Within Boltzmann equation in PET-MAD, on a structure that the potential relaxed and DFT didn't, PbY4Si3O13 [P63] (temperature: 300) is found to have a share of the lattice thermal conductivity that is tunnelling between modes at 300 K by the Boltzmann equation in a learned potential of 53.57 %, a share of the heat-carrying phonons' scattering that is by four-phonon collisions at 300 K by the Boltzmann equation in a learned potential of 8.3 %, a free path beyond which half of the heat is carried at 300 K by the Boltzmann equation in a learned potential of 2.6 nm, a lattice thermal conductivity along a at 300 K by the Boltzmann equation in a learned potential of 1.04 W/(m K), a lattice thermal conductivity along b at 300 K by the Boltzmann equation in a learned potential of 1.04 W/(m K) and a lattice thermal conductivity along c at 300 K by the Boltzmann equation in a learned potential of 1.51 W/(m K).

Zn2TiO4 [P4122] (temperature: 300) was studied in Boltzmann equation in PET-MAD, on a structure that the potential relaxed and DFT didn't, where its share of the lattice thermal conductivity that is tunnelling between modes at 300 K by the Boltzmann equation in a learned potential equals 16.41 %, its share of the heat-carrying phonons' scattering that is by four-phonon collisions at 300 K by the Boltzmann equation in a learned potential equals 8.7 %, its free path beyond which half of the heat is carried at 300 K by the Boltzmann equation in a learned potential equals 51.1 nm, its lattice thermal conductivity along a at 300 K by the Boltzmann equation in a learned potential equals 4.49 W/(m K), its lattice thermal conductivity along b at 300 K by the Boltzmann equation in a learned potential equals 4.49 W/(m K) and its lattice thermal conductivity along c at 300 K by the Boltzmann equation in a learned potential equals 5.07 W/(m K).

ZnMoN2 [P63mc] (temperature: 300) was studied in Boltzmann equation in PET-MAD, on a structure that the potential relaxed and DFT didn't, where its share of the lattice thermal conductivity that is tunnelling between modes at 300 K by the Boltzmann equation in a learned potential equals 0.55 %, its share of the heat-carrying phonons' scattering that is by four-phonon collisions at 300 K by the Boltzmann equation in a learned potential equals 7.8 %, its free path beyond which half of the heat is carried at 300 K by the Boltzmann equation in a learned potential equals 28.3 nm, its lattice thermal conductivity along a at 300 K by the Boltzmann equation in a learned potential equals 29.37 W/(m K), its lattice thermal conductivity along b at 300 K by the Boltzmann equation in a learned potential equals 29.37 W/(m K) and its lattice thermal conductivity along c at 300 K by the Boltzmann equation in a learned potential equals 12.65 W/(m K).

cadmium diphosphide [I4122] (temperature: 300) was studied in Boltzmann equation in PET-MAD, on a structure that the potential relaxed and DFT didn't, where its share of the lattice thermal conductivity that is tunnelling between modes at 300 K by the Boltzmann equation in a learned potential equals 1.52 %, its share of the heat-carrying phonons' scattering that is by four-phonon collisions at 300 K by the Boltzmann equation in a learned potential equals 8.1 %, its free path beyond which half of the heat is carried at 300 K by the Boltzmann equation in a learned potential equals 80.1 nm, its lattice thermal conductivity along a at 300 K by the Boltzmann equation in a learned potential equals 3.98 W/(m K), its lattice thermal conductivity along b at 300 K by the Boltzmann equation in a learned potential equals 3.98 W/(m K) and its lattice thermal conductivity along c at 300 K by the Boltzmann equation in a learned potential equals 6.52 W/(m K). In the lab, CdP2 (P43212) shows a thermal conductivity of 15 W/(m K) (single crystal, 300 K).

Rb5AlO4 [P21/c] (temperature: 300) was studied in Boltzmann equation in PET-MAD, on a structure that the potential relaxed and DFT didn't, where its share of the lattice thermal conductivity that is tunnelling between modes at 300 K by the Boltzmann equation in a learned potential equals 45.98 %, its share of the heat-carrying phonons' scattering that is by four-phonon collisions at 300 K by the Boltzmann equation in a learned potential equals 11.1 %, its free path beyond which half of the heat is carried at 300 K by the Boltzmann equation in a learned potential equals 6.4 nm, its lattice thermal conductivity along a at 300 K by the Boltzmann equation in a learned potential equals 0.54 W/(m K), its lattice thermal conductivity along b at 300 K by the Boltzmann equation in a learned potential equals 0.54 W/(m K) and its lattice thermal conductivity along c at 300 K by the Boltzmann equation in a learned potential equals 0.57 W/(m K).

Within Boltzmann equation in PET-MAD, on a structure that the potential relaxed and DFT didn't, Be2SnAs6 [C2/m] (temperature: 300) is found to have a share of the lattice thermal conductivity that is tunnelling between modes at 300 K by the Boltzmann equation in a learned potential of 0.43 %, a share of the heat-carrying phonons' scattering that is by four-phonon collisions at 300 K by the Boltzmann equation in a learned potential of 8.3 %, a free path beyond which half of the heat is carried at 300 K by the Boltzmann equation in a learned potential of 102.4 nm, a lattice thermal conductivity along a at 300 K by the Boltzmann equation in a learned potential of 8.33 W/(m K), a lattice thermal conductivity along b at 300 K by the Boltzmann equation in a learned potential of 34.27 W/(m K) and a lattice thermal conductivity along c at 300 K by the Boltzmann equation in a learned potential of 12.31 W/(m K).

Within Boltzmann equation in PET-MAD, on a structure that the potential relaxed and DFT didn't, LuVIr2Sb2 [I-42d] (temperature: 300) is found to have a share of the lattice thermal conductivity that is tunnelling between modes at 300 K by the Boltzmann equation in a learned potential of 3.87 %, a share of the heat-carrying phonons' scattering that is by four-phonon collisions at 300 K by the Boltzmann equation in a learned potential of 7.4 %, a free path beyond which half of the heat is carried at 300 K by the Boltzmann equation in a learned potential of 38.1 nm, a lattice thermal conductivity along a at 300 K by the Boltzmann equation in a learned potential of 3.92 W/(m K), a lattice thermal conductivity along b at 300 K by the Boltzmann equation in a learned potential of 3.92 W/(m K) and a lattice thermal conductivity along c at 300 K by the Boltzmann equation in a learned potential of 3.25 W/(m K).

Within Boltzmann equation in PET-MAD, on a structure that the potential relaxed and DFT didn't, LiScSn [F-43m] (temperature: 300) is found to have a share of the lattice thermal conductivity that is tunnelling between modes at 300 K by the Boltzmann equation in a learned potential of 0.14 %, a share of the heat-carrying phonons' scattering that is by four-phonon collisions at 300 K by the Boltzmann equation in a learned potential of 36.4 %, a free path beyond which half of the heat is carried at 300 K by the Boltzmann equation in a learned potential of 2426.5 nm, a lattice thermal conductivity along a at 300 K by the Boltzmann equation in a learned potential of 37.77 W/(m K), a lattice thermal conductivity along b at 300 K by the Boltzmann equation in a learned potential of 37.77 W/(m K) and a lattice thermal conductivity along c at 300 K by the Boltzmann equation in a learned potential of 37.77 W/(m K).

LaRhO3 [Cmcm] (temperature: 300) was studied in Boltzmann equation in PET-MAD, on a structure that the potential relaxed and DFT didn't, where its share of the lattice thermal conductivity that is tunnelling between modes at 300 K by the Boltzmann equation in a learned potential equals 1.25 %, its share of the heat-carrying phonons' scattering that is by four-phonon collisions at 300 K by the Boltzmann equation in a learned potential equals 4.7 %, its free path beyond which half of the heat is carried at 300 K by the Boltzmann equation in a learned potential equals 43.4 nm, its lattice thermal conductivity along a at 300 K by the Boltzmann equation in a learned potential equals 24.17 W/(m K), its lattice thermal conductivity along b at 300 K by the Boltzmann equation in a learned potential equals 12.16 W/(m K) and its lattice thermal conductivity along c at 300 K by the Boltzmann equation in a learned potential equals 17.55 W/(m K). Experimentally, LaRhO3 (GdFeO3 type, Pnma) has a thermal conductivity of 1.5 W/(m K) (polycrystal, 300 K).

AgSr4Dy4Cu2AuTe6Se6 [Pm] (temperature: 300) was studied in Boltzmann equation in PET-OMat, on a structure that the potential relaxed and DFT didn't, where its share of the lattice thermal conductivity that is tunnelling between modes at 300 K by the Boltzmann equation in a learned potential equals 42.00 %, its share of the heat-carrying phonons' scattering that is by four-phonon collisions at 300 K by the Boltzmann equation in a learned potential equals 14.0 %, its free path beyond which half of the heat is carried at 300 K by the Boltzmann equation in a learned potential equals 3.0 nm, its lattice thermal conductivity along a at 300 K by the Boltzmann equation in a learned potential equals 0.39 W/(m K), its lattice thermal conductivity along b at 300 K by the Boltzmann equation in a learned potential equals 0.70 W/(m K) and its lattice thermal conductivity along c at 300 K by the Boltzmann equation in a learned potential equals 0.28 W/(m K).

Within Boltzmann equation in PET-MAD, on a structure that the potential relaxed and DFT didn't, AuSiP [R3m] (temperature: 300) is found to have a share of the lattice thermal conductivity that is tunnelling between modes at 300 K by the Boltzmann equation in a learned potential of 0.00 %, a share of the heat-carrying phonons' scattering that is by four-phonon collisions at 300 K by the Boltzmann equation in a learned potential of 25.0 %, a free path beyond which half of the heat is carried at 300 K by the Boltzmann equation in a learned potential of 45.3 nm, a lattice thermal conductivity along a at 300 K by the Boltzmann equation in a learned potential of 22.54 W/(m K), a lattice thermal conductivity along b at 300 K by the Boltzmann equation in a learned potential of 22.54 W/(m K) and a lattice thermal conductivity along c at 300 K by the Boltzmann equation in a learned potential of 23.81 W/(m K).

BaLaY3Si3O13 [P63] (temperature: 300) was studied in Boltzmann equation in PET-MAD, on a structure that the potential relaxed and DFT didn't, where its share of the lattice thermal conductivity that is tunnelling between modes at 300 K by the Boltzmann equation in a learned potential equals 28.18 %, its share of the heat-carrying phonons' scattering that is by four-phonon collisions at 300 K by the Boltzmann equation in a learned potential equals 2.4 %, its free path beyond which half of the heat is carried at 300 K by the Boltzmann equation in a learned potential equals 13.7 nm, its lattice thermal conductivity along a at 300 K by the Boltzmann equation in a learned potential equals 1.57 W/(m K), its lattice thermal conductivity along b at 300 K by the Boltzmann equation in a learned potential equals 1.57 W/(m K) and its lattice thermal conductivity along c at 300 K by the Boltzmann equation in a learned potential equals 2.16 W/(m K).

Zn2AlHf2N5 [R3m] (temperature: 300, grain: 20) was studied in Boltzmann equation in PET-OMat, on a structure that the potential relaxed and DFT didn't, where its share of the lattice thermal conductivity that is tunnelling between modes at 300 K by the Boltzmann equation in a learned potential equals 2.42 %, its share of the heat-carrying phonons' scattering that is by four-phonon collisions at 300 K by the Boltzmann equation in a learned potential equals 10.2 %, its free path beyond which half of the heat is carried at 300 K by the Boltzmann equation in a learned potential equals 23.1 nm, its lattice thermal conductivity along a at 300 K by the Boltzmann equation in a learned potential equals 14.09 W/(m K), its lattice thermal conductivity along b at 300 K by the Boltzmann equation in a learned potential equals 14.09 W/(m K) and its lattice thermal conductivity along c at 300 K by the Boltzmann equation in a learned potential equals 5.02 W/(m K).

Within Boltzmann equation in PET-MAD, on a structure that the potential relaxed and DFT didn't, ordered Hg0.5Cd0.5S [I-42d] (temperature: 300, grain: 50) is found to have a share of the lattice thermal conductivity that is tunnelling between modes at 300 K by the Boltzmann equation in a learned potential of 22.47 %, a share of the heat-carrying phonons' scattering that is by four-phonon collisions at 300 K by the Boltzmann equation in a learned potential of 33.3 %, a free path beyond which half of the heat is carried at 300 K by the Boltzmann equation in a learned potential of 5.7 nm, a lattice thermal conductivity along a at 300 K by the Boltzmann equation in a learned potential of 0.62 W/(m K), a lattice thermal conductivity along b at 300 K by the Boltzmann equation in a learned potential of 0.62 W/(m K) and a lattice thermal conductivity along c at 300 K by the Boltzmann equation in a learned potential of 0.71 W/(m K).

Within Boltzmann equation in PET-MAD, on a structure that the potential relaxed and DFT didn't, RbBaP [Pbcn] (temperature: 300) is found to have a share of the lattice thermal conductivity that is tunnelling between modes at 300 K by the Boltzmann equation in a learned potential of 31.87 %, a share of the heat-carrying phonons' scattering that is by four-phonon collisions at 300 K by the Boltzmann equation in a learned potential of 16.5 %, a free path beyond which half of the heat is carried at 300 K by the Boltzmann equation in a learned potential of 3.1 nm, a lattice thermal conductivity along a at 300 K by the Boltzmann equation in a learned potential of 0.48 W/(m K), a lattice thermal conductivity along b at 300 K by the Boltzmann equation in a learned potential of 0.64 W/(m K) and a lattice thermal conductivity along c at 300 K by the Boltzmann equation in a learned potential of 0.64 W/(m K).

Pb2Fe2Si2O9 [Pbam] (temperature: 300) was studied in Boltzmann equation in PET-OMat, on a structure that the potential relaxed and DFT didn't, where its share of the lattice thermal conductivity that is tunnelling between modes at 300 K by the Boltzmann equation in a learned potential equals 26.00 %, its share of the heat-carrying phonons' scattering that is by four-phonon collisions at 300 K by the Boltzmann equation in a learned potential equals 10.0 %, its free path beyond which half of the heat is carried at 300 K by the Boltzmann equation in a learned potential equals 3.1 nm, its lattice thermal conductivity along a at 300 K by the Boltzmann equation in a learned potential equals 2.20 W/(m K), its lattice thermal conductivity along b at 300 K by the Boltzmann equation in a learned potential equals 1.36 W/(m K) and its lattice thermal conductivity along c at 300 K by the Boltzmann equation in a learned potential equals 1.68 W/(m K).

Ca5Si2N6 [C2/m] (temperature: 300) was studied in Boltzmann equation in PET-MAD, on a structure that the potential relaxed and DFT didn't, where its share of the lattice thermal conductivity that is tunnelling between modes at 300 K by the Boltzmann equation in a learned potential equals 32.06 %, its share of the heat-carrying phonons' scattering that is by four-phonon collisions at 300 K by the Boltzmann equation in a learned potential equals 8.0 %, its free path beyond which half of the heat is carried at 300 K by the Boltzmann equation in a learned potential equals 2.6 nm, its lattice thermal conductivity along a at 300 K by the Boltzmann equation in a learned potential equals 2.44 W/(m K), its lattice thermal conductivity along b at 300 K by the Boltzmann equation in a learned potential equals 1.48 W/(m K) and its lattice thermal conductivity along c at 300 K by the Boltzmann equation in a learned potential equals 1.98 W/(m K).

Zn3InPS3 [R3m] (temperature: 300) was studied in Boltzmann equation in PET-MAD, on a structure that the potential relaxed and DFT didn't, where its share of the lattice thermal conductivity that is tunnelling between modes at 300 K by the Boltzmann equation in a learned potential equals 1.00 %, its share of the heat-carrying phonons' scattering that is by four-phonon collisions at 300 K by the Boltzmann equation in a learned potential equals 13.0 %, its free path beyond which half of the heat is carried at 300 K by the Boltzmann equation in a learned potential equals 305.6 nm, its lattice thermal conductivity along a at 300 K by the Boltzmann equation in a learned potential equals 17.91 W/(m K), its lattice thermal conductivity along b at 300 K by the Boltzmann equation in a learned potential equals 17.91 W/(m K) and its lattice thermal conductivity along c at 300 K by the Boltzmann equation in a learned potential equals 18.21 W/(m K).

Within Boltzmann equation in PET-MAD, on a structure that the potential relaxed and DFT didn't, CaPt3O6 [Cmmm] (temperature: 300) is found to have a share of the lattice thermal conductivity that is tunnelling between modes at 300 K by the Boltzmann equation in a learned potential of 0.54 %, a share of the heat-carrying phonons' scattering that is by four-phonon collisions at 300 K by the Boltzmann equation in a learned potential of 5.4 %, a free path beyond which half of the heat is carried at 300 K by the Boltzmann equation in a learned potential of 186.6 nm, a lattice thermal conductivity along a at 300 K by the Boltzmann equation in a learned potential of 46.76 W/(m K), a lattice thermal conductivity along b at 300 K by the Boltzmann equation in a learned potential of 35.77 W/(m K) and a lattice thermal conductivity along c at 300 K by the Boltzmann equation in a learned potential of 56.62 W/(m K).

ZnHfN2 [P3m1] (temperature: 300) was studied in Boltzmann equation in PET-MAD, on a structure that the potential relaxed and DFT didn't, where its share of the lattice thermal conductivity that is tunnelling between modes at 300 K by the Boltzmann equation in a learned potential equals 1.70 %, its share of the heat-carrying phonons' scattering that is by four-phonon collisions at 300 K by the Boltzmann equation in a learned potential equals 6.8 %, its free path beyond which half of the heat is carried at 300 K by the Boltzmann equation in a learned potential equals 59.6 nm, its lattice thermal conductivity along a at 300 K by the Boltzmann equation in a learned potential equals 12.30 W/(m K), its lattice thermal conductivity along b at 300 K by the Boltzmann equation in a learned potential equals 12.30 W/(m K) and its lattice thermal conductivity along c at 300 K by the Boltzmann equation in a learned potential equals 9.82 W/(m K).

LaCd2ZnP3 [P63/mmc] (temperature: 300) was studied in Boltzmann equation in PET-MAD, on a structure that the potential relaxed and DFT didn't, where its share of the lattice thermal conductivity that is tunnelling between modes at 300 K by the Boltzmann equation in a learned potential equals 2.65 %, its share of the heat-carrying phonons' scattering that is by four-phonon collisions at 300 K by the Boltzmann equation in a learned potential equals 8.9 %, its free path beyond which half of the heat is carried at 300 K by the Boltzmann equation in a learned potential equals 27.5 nm, its lattice thermal conductivity along a at 300 K by the Boltzmann equation in a learned potential equals 6.04 W/(m K), its lattice thermal conductivity along b at 300 K by the Boltzmann equation in a learned potential equals 6.13 W/(m K) and its lattice thermal conductivity along c at 300 K by the Boltzmann equation in a learned potential equals 1.71 W/(m K).

Within Boltzmann equation in PET-MAD, on a structure that the potential relaxed and DFT didn't, ZnInAl2As3Se [Pmm2] (temperature: 300) is found to have a share of the lattice thermal conductivity that is tunnelling between modes at 300 K by the Boltzmann equation in a learned potential of 0.37 %, a share of the heat-carrying phonons' scattering that is by four-phonon collisions at 300 K by the Boltzmann equation in a learned potential of 8.5 %, a free path beyond which half of the heat is carried at 300 K by the Boltzmann equation in a learned potential of 173.0 nm, a lattice thermal conductivity along a at 300 K by the Boltzmann equation in a learned potential of 17.70 W/(m K), a lattice thermal conductivity along b at 300 K by the Boltzmann equation in a learned potential of 13.54 W/(m K) and a lattice thermal conductivity along c at 300 K by the Boltzmann equation in a learned potential of 12.03 W/(m K).

SnSi3 [I-42d] (temperature: 300) was studied in Boltzmann equation in PET-MAD, on a structure that the potential relaxed and DFT didn't, where its share of the lattice thermal conductivity that is tunnelling between modes at 300 K by the Boltzmann equation in a learned potential equals 0.37 %, its share of the heat-carrying phonons' scattering that is by four-phonon collisions at 300 K by the Boltzmann equation in a learned potential equals 6.6 %, its free path beyond which half of the heat is carried at 300 K by the Boltzmann equation in a learned potential equals 1025.5 nm, its lattice thermal conductivity along a at 300 K by the Boltzmann equation in a learned potential equals 41.42 W/(m K), its lattice thermal conductivity along b at 300 K by the Boltzmann equation in a learned potential equals 41.42 W/(m K) and its lattice thermal conductivity along c at 300 K by the Boltzmann equation in a learned potential equals 38.06 W/(m K).

ZnAlRhO4 [P4122] (temperature: 300) was studied in Boltzmann equation in PET-MAD, on a structure that the potential relaxed and DFT didn't, where its share of the lattice thermal conductivity that is tunnelling between modes at 300 K by the Boltzmann equation in a learned potential equals 1.40 %, its share of the heat-carrying phonons' scattering that is by four-phonon collisions at 300 K by the Boltzmann equation in a learned potential equals 3.9 %, its free path beyond which half of the heat is carried at 300 K by the Boltzmann equation in a learned potential equals 188.5 nm, its lattice thermal conductivity along a at 300 K by the Boltzmann equation in a learned potential equals 29.82 W/(m K), its lattice thermal conductivity along b at 300 K by the Boltzmann equation in a learned potential equals 29.82 W/(m K) and its lattice thermal conductivity along c at 300 K by the Boltzmann equation in a learned potential equals 30.34 W/(m K).